Simulation summary

formula  space group  case  theory  remark  result  measured
Ba2MgSeO6  Fm-3m  -  PBEsol  doubtful  direction-averaged hole mass m_h (harmonic mean) 1.322 m_0  -
Mg7S2Se3Te2  R3m  +2% isotropic strain within the (0001) plane  PBEsol  -  E_strain 5.206 meV/atom; average in-plane stress (σ_xx + σ_yy)/2 (tensile > 0) 1.522 GPa  -
Ag3NbSe4  P-43m  -  r²SCAN  -  mass per unit volume 5.095 g/cc; ⟨d_NN⟩ 2.533 Å; lattice constant a 6.203 Å; mean bond length between the Nb site and its 4 nearest neighbours 2.478 Å  -
GdIr2Ga2  I4/mmm  -  PET-OMat-S (machine-learned potential)  -  min. optical phonon freq. at Γ (imag. as negative) 66.83 cm⁻¹  -
HfCuAl5  P4/mmm  -  PET-OMat-S (machine-learned potential)  -  min. optical phonon freq. at Γ (imag. as negative) 120.3 cm⁻¹  -
Ca2ZnGa  Fm-3m  on the lattice of Ca2AuGa  r²SCAN  -  ⟨d_NN⟩ 3.141 Å; mean bond length between the Zn site and its 8 nearest neighbours 3.141 Å  -
Na2PdH6  Fm-3m  +3% uniaxial strain along [001], other dimensions held  MS0  -  E_strain 1.197 meV/atom; uniaxial stress σ (positive in tension) 1.549 GPa  -
AgLiTe  Pnma  lattice fixed to that of NaLiTe  r²SCAN  doubtful  ε(0) 13.3  -
NbRuFe4  F-43m  -  PBEsol  -  N(E) within ~0.2 eV of E_F 1.312 states/eV per atom; spin polarization near E_F -3.14 %; modulus of rigidity (Hill average) 122.5 GPa; Hill-averaged Young's modulus 312.1 GPa; stiffness matrix element C11 362.1 GPa; stiffness matrix element C12 163.8 GPa  -
ZrTaTi2  Fm-3m  -  TM  -  mean atomic volume 18.4 A^3/atom  -
HfGeSi2O8  Immm  -  r²SCAN  -  mean atomic volume 9.4 A^3/atom  -
Ag4SiGeSe2S4  Cm  -  SCAN  doubtful: it includes the strain energy of another functional's geometry  mixing energy relative to Ag4SiGeSe6 and Ag4SiGeS6 in the Cm structure -16.86 meV/atom  -
HfSe3  P2_1/m  -  r2SCAN+D3(BJ)  -  lattice constant a 5.398 Å; unit-cell edge length b 3.725 Å; unit cell dimension c 9.456 Å; mass per unit volume 7.320 g/cc; ⟨d_NN⟩ 2.531 Å; lattice angle β of the conventional cell 97.57 deg  a = 5.379 Å (295 K, powder X-ray diffraction, on the paper's own axes)
NaHgPS4  I-4  -  PBEsol  doubtful: the cell is unstable against strain in DFT  stiffness matrix element C11 31.17 GPa; stiffness matrix element C12 18.29 GPa; stiffness matrix element C13 21.81 GPa; stiffness matrix element C33 28.20 GPa; stiffness matrix element C44 -33.03 GPa  -
NbSn2PtSe8  P2/m  -  rVV10  -  N(E) within ~0.4 eV of E_F 0.432 states/eV per atom; modulus of rigidity (Hill average) 16.08 GPa; Hill-averaged Young's modulus 42.18 GPa; VRH Poisson's ratio 0.312  -
Y4Te3S4  C2/m  +1.2% [100]/[010] shear strain  r²SCAN  without LO-TO splitting  ω_max(Γ) 320 cm⁻¹  -